First-principles data

Crystal & Symmetry & Case & Functional & Volume [Å³/atom] & experimental value \\
\hline
Sc$_4$SbS$_4$ & I4/m & - & hybrid DFT (HSE06) & 21.1 & - \\
γ-CuBr & F$\bar{4}$3m & at 1.5 GPa & MS0 & 21.9 & CuBr (F-43m) at ambient pressure: volume 23.09 Å³/atom (diffraction) \\
Y4InZn & P4/mmm & - & DFT (LDA) & 25.4 & - \\
Al$_2$S$_2$Te & I4$_1$md & - & revM06 & 25.2 & - \\
Bi$_4$S$_3$SeTe$_2$ & R3m & - & DFT (LDA) & 27.5 & - \\
Nb2PdSi2 & Immm & -1.5% uniaxial strain along [100] & DFT-PBEsol & 14.9 & - \\
Mo$_2$WS$_5$Se & P3m1 & - & rVV10 & 18.9 & - \\
NbSc$_3$N$_4$ & Cmmm & - & DFT (r2SCAN) & 11.1 & - \\
MnP-type PtGe & Pnma & - & DFT-PBEsol & 16.2 & volume 16.08 Å³/atom (diffraction) \\
AlB2-type BaGa2 & P6/mmm & - & r²SCAN+D3(BJ) & 28.3 & - \\
1T-PdSe$_2$ & P$\bar{3}$m1 & - & SCAN & 20.3 & PdSe2 (Pbca): volume 21.20 Å³/atom (diffraction) \\
Hg$_2$ZnCdSTe$_3$ & Amm2 & -1.6% biaxial strain in the (001) plane & PET-OMat-S (machine-learned potential) & 31.8 & - \\
Rb2Zn2OSe2 & C2/m & - & hybrid DFT (HSE06) & 24.5 & - \\
RhNiCuGa & F-43m & - & DFT (r2SCAN) & 12.3 & - \\
InB$_2$N$_2$P & P3m1 & - & r²SCAN+D3(BJ) & 12.3 & - \\
AuBC4N4 & P-43m & - & hybrid DFT (HSE06) & 18.6 & - \\